Simulation summary

Pt5Cd (Cmmm) by r2SCAN+rVV10 (remark: doubtful: it includes the strain energy of another functional's geometry) -> E_f -0.17 eV/atom
tetragonal CaKSb (No. 129) by PET-OMat-S (machine-learned potential) -> E_f -0.80 eV/atom
monoclinic Mo3TaNb2 (No. 10) by DFT (PBEsol) -> E_f -0.09 eV/atom
tetragonal GaZnSc2 (No. 123) by DFT (r2SCAN) -> E_f -0.57 eV/atom
monoclinic ZrHfMgCaN4 (No. 10) by MS-PBEl -> E_f -1.39 eV/atom
monoclinic Tl3YLa2Se6 (No. 12) by DFT (r2SCAN) -> E_f -1.65 eV/atom
hexagonal PdCaGe (No. 194) by DFT (PBEsol) -> E_f -0.73 eV/atom
hexagonal AuAgCs6O2 (No. 187) by AM05 -> E_f -0.78 eV/atom
NbPt2Se4Te2 (C2/m) by rev-vdW-DF2 (remark: doubtful: it includes the strain energy of another functional's geometry) -> E_f -0.30 eV/atom
V4GaGe (P4/mmm) by optB88-vdW (remark: doubtful: it includes the strain energy of another functional's geometry) -> E_f -0.19 eV/atom
LuPO4 (P4/nbm) by DFT (r2SCAN) -> E_f -3.11 eV/atom [experiment: LuPO4 (I41/amd): formation enthalpy = -3.378 eV/atom (powder, 298.15 K, oxide-melt solution calorimetry)]
In2Sc5TiAg4 (I4/mmm) by DFT (r2SCAN) -> E_f -0.31 eV/atom
tetragonal IrNbTi2 (No. 131) by optB88-vdW (remark: doubtful: it includes the strain energy of another functional's geometry) -> E_f -0.57 eV/atom
monoclinic HfAl2O5 (No. 15) by DFT (r2SCAN) -> E_f -3.37 eV/atom
tetragonal NiTi2B2 (No. 127) by SevenNet-0 (machine-learned potential) -> E_f -0.79 eV/atom
monoclinic TlAgRb2I4 (No. 10) by DFT (r2SCAN) -> E_f -1.19 eV/atom
MgAuF4 (P21/c) by DFT (r2SCAN) -> E_f -2.31 eV/atom
trigonal ordered In0.5Ga0.5S0.5Te0.5 (No. 164) by PBEsol+D3 -> E_f -0.38 eV/atom
hexagonal ZnCuHf4N2 (No. 187) by MS-PBEl -> E_f -0.86 eV/atom
orthorhombic ordered CsYMg0.5Zn0.5Se3 (No. 38) by r2SCAN+D3(BJ)-ATM+SOC (remark: doubtful: it includes the strain energy of another functional's geometry) -> E_f -1.76 eV/atom
tetragonal TlGe2Sb (No. 122) by DFT (r2SCAN) -> E_f 0.21 eV/atom
hexagonal CrN2 (No. 194) by RPA@r2SCAN -> E_f -0.22 eV/atom
trigonal Ta2SrBa3O9 (No. 164) by SevenNet-0 (machine-learned potential) -> E_f -3.03 eV/atom
hexagonal ErHBr2 (No. 194) by MACE-MPA-0 (machine-learned potential) (remark: doubtful: it includes the strain energy of another functional's geometry) -> E_f -1.67 eV/atom